compound & space group & theory & crystal density [g cm⁻³] & mean distance to the closest neighbouring atom [Å] & a [Å] & Cr-site bond length averaged over the 14 nearest neighbours [Å] & expt. \\
\hline
GaCr3 & Pm-3n & DFT (PBE) & 7.745 & 2.363 & 4.591 & 2.668 & a = 4.652 Å \\